First-principles data

SnMgK2Te4 in I-42m
functional: HSE06 hybrid DFT
theoretical minimum direct band gap: 1.78 eV
theoretical band gap in the presence of spin-orbit coupling: 1.48 eV

B2TeO6 in P21/c
functional: r2SCAN meta-GGA
cell volume per atom: 9.6 A^3/atom

Rh3ScB2 in P6222, no spin
functional: r2SCAN meta-GGA
E_form: -0.70 eV atom⁻¹

spinel Sc2ZnS4
functional: r2SCAN meta-GGA
electron effective mass: 0.33 m0

MgCsH3 in Pm-3m
functional: r2SCAN meta-GGA
E_form: -0.28 eV atom⁻¹

Al5Pr3O12 garnet
functional: r2SCAN meta-GGA
cell volume per atom: 11.7 A^3/atom

TlZnMoO4(OH) in Pnma
functional: r2SCAN+rVV10
magnetization M: 0.00 μB per atom

rock-salt tantalum(III) nitride, compare: structure
functional: DFT (PBE)
volume per atom (PBE): 10.77 A^3/atom
GGA-PBE formation energy E_form: -0.827 eV atom⁻¹
lab value: TaN (P6/mmm): volume 11.28 Å³/atom (diffraction); TaN (phase not stated): formation enthalpy -59 kcal/mol (298 K)

GeSi in P63mc
functional: r2SCAN+rVV10
density ρ: 3.96 g/cm3
energy relative to competing phases: 19 meV atom⁻¹
cohesive energy per atom: 4.42 eV atom⁻¹

bcc Fe in Im-3m
functional: r2SCAN meta-GGA
density ρ: 7.88 g/cm3
energy relative to competing phases: 0 meV atom⁻¹
cohesive energy per atom: 4.66 eV atom⁻¹
DOS at the Fermi level: 0.73 per eV per atom
lab value: density 7.874 g/cm³ (bcc, 293 K), cohesive energy 4.32 eV per atom (with the zero-point energy taken out)

Na2PdC2 in P-3m1
functional: r2SCAN+rVV10
cell volume per atom: 17.6 A^3/atom

LiPH2S2 in C2/m
functional: r2SCAN+D4
density ρ: 1.74 g/cm3
energy relative to competing phases: 18 meV atom⁻¹

Pd7Ca4Ge6 in Im-3m
functional: r2SCAN meta-GGA
E_form: -0.74 eV atom⁻¹

La3TlN in Pm-3m
functional: r2SCAN+rVV10
density ρ: 7.91 g/cm3
energy relative to competing phases: -112 meV atom⁻¹
cohesive energy per atom: 4.99 eV atom⁻¹
DOS at the Fermi level: 0.44 per eV per atom

half-Heusler SnCuMg
functional: r2SCAN meta-GGA
density ρ: 5.33 g/cm3
cohesive energy per atom: 2.86 eV atom⁻¹
DOS at the Fermi level: 0.388 per eV per atom

Pt2Li2B in Pbam, no spin
functional: r2SCAN meta-GGA
cell volume per atom: 13.5 A^3/atom

C1b AgMgAs
functional: r2SCAN meta-GGA
E_form: -0.26 eV atom⁻¹

trinickel phosphide in R3
functional: r2SCAN meta-GGA
E_form: -0.33 eV atom⁻¹
lab value: Ni3P (I-4): formation enthalpy -220 kJ/mol

TiGeSi in Cmcm
functional: anisotropic Eliashberg theory in r2SCAN
anisotropic Migdal–Eliashberg critical temperature T_c calculated with r²SCAN: 0.0 K

HfZr2Zn in P4/mmm
functional: linear response in PBEsol
λ_e-ph: 0.77

PtRhMgSc in F-43m, pair: Pt Rh
functional: a learned potential
minimum ΔE_swap for one atom pair (MLIP energies and geometries, no DFT relaxation): 0.12 eV
MLIP energy of the most stable alternative ordering relative to the crystal (smallest cells, or any cell if clearly below the crystal, relaxed with the MLIP but not DFT): 2 meV atom⁻¹

GaTeI in P3m1
functional: r2SCAN+D4
electron effective mass: 0.17 m0

PtK3Ge4 in Pmmn
functional: r2SCAN meta-GGA
magnetization M: 0.00 μB per atom

Al2IrZr3Hf3 in P-62m
functional: r2SCAN meta-GGA
fully quasi-harmonic mean linear thermal expansivity at T = 300 K computed with r2SCAN: 8.4 ×10⁻⁶ K⁻¹
magnitude of negative relative to positive mode contributions to the thermal expansion coefficient at 300 K (r2SCAN): 0.0 %